Simulation summary

Experiment gives Sb2Se3 (Pnma) a highest zone-centre phonon of 213 cm⁻¹ (at 300 K, by Raman spectroscopy, on a single crystal). When antimonselite (antimony(III) selenide) (+1% uniaxial strain along [001]) is calculated with MACE-MPA-0+D3(BJ) (machine-learned potential) (remark: without LO-TO splitting), the highest zone-center phonon frequency is 203 cm⁻¹.

We ran HSE06 on Cd3HgZn2Te6 (cadmium mercury zinc telluride) (Cm, monoclinic) (+3% biaxial strain in the (100) plane) (remark: without LO-TO splitting) and found that its highest zone-center phonon frequency is 167 cm⁻¹.